Simulation summary

crystal & symmetry & case & method & result & lab value \\
\hline
NbSnSe2Te2 & P2/m & -3% biaxial strain in the (001) plane & LDA & density of states within about 0.2 eV of the Fermi level 0.434 states/eV per atom & - \\
HfZrC2 & No. 123 & -1.5% [100] uniaxial strain & rSCAN & density of states within about 0.2 eV of the Fermi level 0.118 states/eV per atom & - \\
Mg2GeZnS4 & P4mm & - & PBE & volume 18 Å³ per atom & - \\
rhombohedral LaAlO3 & R-3c & +1% biaxial strain in the (0001) plane & PBE & computed band gap 3.9 eV & unstrained LaAlO3 (rhombohedral perovskite, R-3c): band gap = 5.5 eV (single crystal, 300 K, VUV optical absorption) \\
CV2 & No. 164 & +2.25% (0001) biaxial strain, out-of-plane dimension fixed & PBE & density of states within about 0.2 eV of the Fermi level 0.577 states/eV per atom; mean Fermi velocity 2.120 10⁵ m/s & - \\
MoRh & No. 166 & - & PET-OMat-S (machine-learned potential) & volume 15 Å³ per atom & - \\
HfTlAlBi2 & P-4m2 & -2.4% biaxial strain in the (100) plane, other dimensions held & PET-OMAD-S (machine-learned potential) & energy relative to the unstrained cell 9.452 meV/atom; mean in-plane stress, positive in tension -2.176 GPa & - \\
WC-type molybdenum monophosphide & - & - & LDA+SOC & density of states within about 0.2 eV of the Fermi level 0.386 states/eV per atom; mean Fermi velocity 6.261 10⁵ m/s & - \\
SnSi5 & No. 12 & - & PET-OMat-S (machine-learned potential) & energy of formation 0.1 eV per atom & - \\
CaSrSn2O6 & P4/mmm & - & r2SCAN & bulk modulus 169 GPa & - \\
HfNb3O8 & No. 71 & under biaxial strain of -1.6% in the (001) plane & MACE-MPA-0 (machine-learned potential) & volume 12 Å³ per atom & - \\
YScGa2O6 & No. 14 & cell parameters taken from YScAl2O6 & PBEsol & computed band gap 2.5 eV & - \\